Computed values

Compound; Symmetry; System; Theory; Volume [Å³ per atom]; expt.
W3Ta5; #229; -; EAM (force field); 17.0; -
CoPd5Mn2; #156; -; r2SCAN meta-GGA; 14.6; -
Zr8C4O; #115; +0.5% isotropic strain within the (001) plane; r2SCAN meta-GGA; 16.0; -
GaIn2Ti9N3; #164; -; PET-OMat-S (machine-learned potential); 14.5; -
H4NiO2F2; #12; -; vdW-DF; 8.7; -
HgTe; P63/mmc; at 1 GPa; vdW-DF2; 39.1; HgTe (F-43m) at ambient pressure: volume = 34.01 Å³/atom (diffraction)
In4AgHf5; #123; -; r2SCAN meta-GGA; 20.8; -
HgMg3S4; #25; -; r2SCAN meta-GGA; 23.4; -
Al2SiO; #122; -; SevenNet-l3i5 (machine-learned potential); 13.7; -
Ga2Mn; #123; -; DFT-LDA; 14.7; -
Ta2NiGe2; #12; -; MACE-MPA-0 (machine-learned potential); 15.2; -
C7H6ClNO2; #2; P = 4.5 GPa; HSE06+D3; 8.7; C7H6ClNO2 (P-1) at ambient pressure: volume = 10.99 Å³/atom (293 K, diffraction)